First-principles data

* AgZnPO4 [I-4]: GGA-PBEsol volume 13.5 Å³/atom; vs observed: AgZnPO4 (P21/c): volume 14.08 Å³/atom (296 K, diffraction)
* BaPdRhGe2 (barium palladium rhodium germanide) [I-4m2, No. 119]: r²SCAN volume 22.0 Å³/atom